{"compound": "Sr₂NbTiO₆", "space_group": "I4/m, tetragonal", "method": "GGA-PBE", "remark": "without LO-TO splitting", "highest-frequency Γ mode without LO–TO splitting [cm⁻¹]": 751}
{"compound": "wurtzite BP", "system": "under uniaxial strain of +1.5% in the [112̄0] direction", "method": "MACE-MPA-0 (machine-learned potential)", "remark": "without LO-TO splitting", "highest-frequency Γ mode without LO–TO splitting [cm⁻¹]": 506, "observed": "unstrained BP (zinc blende, F-43m): highest zone-centre phonon 794 cm⁻¹ (300 K, Raman scattering)"}
{"compound": "MgZn₄O₅", "space_group": "R3m, rhombohedral", "method": "SevenNet-0 (machine-learned potential)", "remark": "without LO-TO splitting", "highest-frequency Γ mode without LO–TO splitting [cm⁻¹]": 586}
{"compound": "LaGaO₃", "space_group": "Pm3̄m, cubic", "method": "GGA-PBEsol", "remark": "without LO-TO splitting", "highest-frequency Γ mode without LO–TO splitting [cm⁻¹]": 658}
{"compound": "MoCrO₅S", "space_group": "Pm, monoclinic", "method": "r²SCAN+rVV10", "remark": "without LO-TO splitting", "highest-frequency Γ mode without LO–TO splitting [cm⁻¹]": 1040}
{"compound": "ScSbSe2Te", "system": "sheet", "method": "MACE-MPA-0 (machine-learned potential)", "remark": "without LO-TO splitting", "highest-frequency Γ mode without LO–TO splitting [cm⁻¹]": 271}
{"compound": "CuAu-type CuInSe₂", "method": "GGA-PBEsol", "remark": "without LO-TO splitting", "highest-frequency Γ mode without LO–TO splitting [cm⁻¹]": 207, "observed": "CuInSe2 (I-42d): highest zone-centre phonon 212 cm⁻¹ (unpolarised far-infrared reflectivity)"}
{"compound": "Si₂GeSn", "space_group": "P3m1, trigonal", "system": "-2.25% uniaxial deformation along [11̄00], cell otherwise fixed", "method": "GGA-PBEsol", "remark": "without LO-TO splitting", "highest-frequency Γ mode without LO–TO splitting [cm⁻¹]": 450}